DFT results

Calculations on Au2 Sc1 [I4/mmm] with LAK yield a cell volume per atom of 19.4 Å³/atom.

As measured, S (Fddd) has a volume of 25.32 Å³/atom (diffraction). Calculations on sulfur [P3221] with DFT-PBEsol yield a cell volume per atom of 24.9 Å³/atom.